Computed values

| Compound | Space group | Method | V/N [A^3/atom] | measured |
|---|---|---|---|---|
| As2 Cu1 La1 | P4/nmm | r2SCAN | 20.9 | - |
| ilmenite-type MgGeO3 | R-3 | PBE | 10.1 | volume = 9.67 Å³/atom (diffraction) |
| Mg1 Ni3 Sb3 V2 | Imm2 | r2SCAN | 17.3 | - |
| As3 Li4 Mn2 | Imm2 | r2SCAN | 18.1 | - |
| ThN2 | C2/c | r2SCAN | 14.3 | - |
| GdPtCu2Zn2 | Amm2 | r2SCAN+rVV10 | 16.0 | - |
| Al3 Co1 Ni3 Si1 | R3 | r2SCAN | 11.6 | - |
| Ge1 I2 Y2 | R-3m | r2SCAN+D4 | 33.0 | - |
| Lu2ReO5 | C2/m | r2SCAN | 12.7 | - |
| As1 Ca3 N1 | Pnma | r2SCAN | 21.3 | volume = 21.54 Å³/atom (diffraction) |
| Al2 Sn1 Te4 | I4 | r2SCAN+rVV10 | 32.0 | - |
| As2 K2 Ni1 | Cmcm | PBE | 27.3 | volume = 26.32 Å³/atom (diffraction) |
| Ca4 O5 V1 | R-3m | r2SCAN+U+rVV10 | 12.8 | - |
| Li1 Mg1 Pt1 Sc1 | P4/nmm | r2SCAN | 17.3 | - |
| Ba3 Pd1 Sr6 | I4/m | r2SCAN | 53.6 | - |
| Tl4CdTe3 | I4/mcm | r2SCAN+rVV10 | 30.5 | - |
| Y2MgAl3 | R-3m | PBEsol | 20.9 | - |
| Li2BeF4 | Pmn21 | r2SCAN | 10.2 | Li2BeF4 (R-3): volume = 10.82 Å³/atom (diffraction) |
| γ'-MoC | - | r2SCAN | 10.4 | - |
| C18 Ca4 Ni3 | P-3m1 | r2SCAN+rVV10 | 11.5 | - |
| Cl12 Mn5 Na2 | P2/m | r2SCAN+U+rVV10 | 23.5 | - |
| Ca2 Pd1 Sb1 | Fm-3m | r2SCAN+rVV10 | 24.3 | - |
| BaMgSn | P4/nmm | r2SCAN+rVV10 | 32.7 | - |
| K3 Te7 | Cmmm | r2SCAN | 39.5 | - |
| Ag1 Mn3 Se4 | I-42m | r2SCAN+rVV10 | 24.9 | - |
| Cr1 Mn1 O6 Sr2 | P-1 | r2SCAN | 11.6 | - |
| Bi1 S2 Ti1 | P6$_{3}$/mmc | r2SCAN | 22.0 | - |
| Al1 Bi3 O6 | R3 | r2SCAN+rVV10 | 13.9 | - |
| Ba1 Li4 P2 | R-3m | r2SCAN | 19.2 | - |
| Al1 Li3 Mo2 O6 | R3m | r2SCAN+U | 9.0 | - |
| N3 P1 Si1 | Cm | r2SCAN | 11.0 | - |
| Cs3 I9 Sb2 | P-3m1 | PBE | 49.6 | volume = 46.04 Å³/atom (diffraction) |